First-principles data

## rocksalt CaSe (001) (Fm$\bar{3}$m), 11.9-Å-thick slab
PBE results
theoretical smallest direct gap: 2.228 eV
experiment: bulk CaSe (Fm-3m): smallest direct gap = 4.9 eV

## Cd$_{3}$Se$_{2}$Te (11$\bar{2}$0) (P3m1), 6.7-Å-thick slab
HSE06@PBE results
theoretical smallest direct gap: 2.101 eV